First-principles data

## CaFe2HfO6 (R3)
HSE06 results
remark: not the ground state
calculated band gap: 2.86 eV

## TaTi4Al5 (P4/mmm)
HISS+SOC results
calculated band gap: 0.00 eV

## MgO (Fm-3m), +0.5% uniaxial strain along [111]
GLLB-SC results
calculated band gap: 8.34 eV
measured: unstrained MgO (Fm-3m): band gap 7.8 eV

## Mg2HgTe3 (Cc)
HSE06 results
calculated band gap: 2.04 eV

## rhombohedral tricalcium silicate
LDA results
calculated band gap: 3.33 eV

## MgHgTe2 (P3m1), on the lattice of CdHgTe2
B1WC results
calculated band gap: 1.06 eV

## beryllium oxide (P42/mnm)
RS-DDH results
calculated band gap: 10.58 eV
measured: BeO (P63mc): band gap 10.5 eV (300 K, average over anisotropy)

## Ba2PtSe (R-3m)
evGW0@r2SCAN results
calculated band gap: 2.42 eV